[GW (G0W0@PBE)] PtPbF6 [No. 166]: calculated energy gap = 4.5 eV
[PBE+D3(BJ)] SbNbCl8 [No. 65] (remark: doubtful): CBM effective mass = 0.96 m_0
[PET-MAD-S 1.6 (machine-learned potential)] RbHgCl3 [Pm-3m]: vL (polycrystal) = 3.337 km s⁻¹, polycrystalline shear wave velocity = 1.683 km s⁻¹, Debye temperature derived from elastic moduli = 181.6 K
[PET-MAD-S 1.6 (machine-learned potential)] cubic potassium hexabromostannate(IV) [No. 225], -1.5% biaxial strain in the (110) plane, other dimensions held: frequency of the lowest Γ-point optical mode (negative values denote imaginary frequencies) = -33.00 cm⁻¹
[HSEsol] SnO, sheet: E_vac − E_VBM = 6.1 eV
[DFT-PBE] SrCoGe [P212121]: cell volume per atom = 22 Å³ per atom
[GW (G0W0@PBE)] fluorite calcium difluoride, +0.75% uniaxial strain along [110]: calculated direct band gap = 10.80 eV; vs experimental value: unstrained CaF2 (Fm-3m): smallest direct gap = 12.1 eV (far-UV reflectance)
[DFT-r2SCAN] CuMgS2 [P-4m2]: DOS within ~0.2 eV of EF = 0.799 states/eV per atom, average Fermi velocity = 2.550 10⁵ m/s
[DFT-PBEsol] CoCuS2 [No. 166]: density ρ = 4.988 g/cm3, mean distance to the closest neighbouring atom = 2.158 Å, a = 3.317 Å, c-axis length = 19.56 Å, average distance from the Co site to its 6 nearest neighbors = 2.220 Å
[DFT-PBEsol] germanium carbide, isolated sheet, +0.8% uniaxial strain along a shortest lattice vector: E_vac − E_VBM = 4.9 eV
[DFT-PBEsol] WHfO5 [No. 38]: cell volume per atom = 14 Å³ per atom
[GW (G0W0@LDA)] CuAu-ordered Al0.5Ga0.5As [No. 115], +3% biaxial strain in the (110) plane, other dimensions held: calculated direct band gap = 0.719 eV
[PET-OMat-S (machine-learned potential)] ordered NiGe0.125Si0.875 [No. 6]: formation energy = -0.4 eV/atom
[GFN1-xTB (tight binding)] Ni5Co3Si3Ge [No. 6], +3.38% shear strain between [001] and [100]: energy difference ΔE with respect to the unstrained lattice = 0.904 meV per atom, tangential stress = 0.789 GPa
[PET-OMat-S (machine-learned potential)] LaRhSn3 [I4mm]: frequency of the lowest Γ-point optical mode (negative values denote imaginary frequencies) = 62.97 cm⁻¹
[rev-vdW-DF2] ZrSrSb2 [No. 166], on the lattice of SrZrBi2: calculated energy gap = 0.0 eV